Simulation summary

We ran PET-OMAD-S (machine-learned potential) on ordered Mg₀.₄Cd₀.₆S [R3m, no. 160] (biaxial ε∥ = +1.5%, (0001) plane) and found that its volume is 24.2 Å³ per atom.

Experimentally, AlP (zincblende, F-43m) at ambient pressure has a band gap of 2.45 eV (298 K, indirect). When wurtzite AlP [P6₃mc, no. 186] (P = 1.5 GPa) is calculated with HSE06 hybrid DFT, the theoretical band gap is 2.67 eV.

We ran HSE06 hybrid DFT on Ga₅N₂P₂Sb [R3m, no. 160] and found that its formation energy is -0.08 eV per atom.

Measurements on BiTaO4 (Pnna) find a volume of 13.72 Å³/atom (diffraction). When BiTaO₄ [I4₁/a, no. 88] is calculated with GAM, the volume is 14.2 Å³ per atom.

When ordered In₀.₂₅Ga₀.₇₅P₀.₅As₀.₅ [R3m, no. 160] (+1.12% shear deformation between [0001] and [1-100]) is calculated with HSE06 hybrid DFT, the theoretical smallest direct gap is 1.000 eV, the energy relative to the unstrained cell is 0.360 meV/atom and the shear stress is 0.449 GPa.

We ran r2SCAN+SOC on Mo₂TaSi₃ [Amm2, no. 38] and found that its theoretical band gap is 0.00 eV.

We ran vdW-DF2 on Sr2Mn2OS2F2 [I4/mmm] and found that its theoretical smallest direct gap is 0.556 eV.

We ran optB86b-vdW on Mg₃Y₄Al [P4/mmm, no. 123] and found that its volume is 25.8 Å³ per atom.

We ran PET-OMAD-S (machine-learned potential) on LiHfRhSn [F-43m, no. 216] and found that its volume is 16.2 Å³ per atom.

We ran DFT (PBEsol) on Na₂LiGaI₄ [I4/mmm, no. 139] and found that its bulk modulus is 19 GPa.

When InGa₄AlNP₅ [Cm, no. 8] is calculated with DFT (PBEsol), the volume is 19.3 Å³ per atom.

Experimentally, InN (wurtzite, P63mc) has a bulk modulus of 144 GPa (X-ray diffraction). We ran r2SCAN meta-GGA on InN [F-43m] and found that its bulk modulus is 140 GPa.

When Na3SeO4H [P-43m] is calculated with DFT (PBEsol), the shear modulus (Hill average) is 15.39 GPa, the Young's modulus (Hill average) is 40.58 GPa, the elastic constant C11 is 50.90 GPa, the elastic constant C12 is 30.52 GPa and the elastic constant C44 is 20.29 GPa.

We ran r2SCAN meta-GGA on ordered Mg₀.₂Hg₀.₈Te [R3m, no. 160] and found that its theoretical band gap is 0.00 eV.

We ran DFT (PBEsol) on ordered MnGe₀.₅Si₀.₅As₂ [I-4, no. 82] (remark: not the ground state) and found that its formation energy is 0.13 eV per atom.

We ran HSE06 hybrid DFT on SrAg2Au2 [I4/mmm] and found that its density of states within about 0.2 eV of the Fermi level is 0.348 states/eV per atom.